GW (G0W0 from PBE) predicts that Ga2AlN3 (P-3m1, #164) (using the Sc2AlN3 cell parameters) has a theoretical minimum direct band gap of 2.568 eV. As measured, Ga2AlN3 (alloy, P63mc) has a band gap of 4.09 eV (film, photoluminescence peak).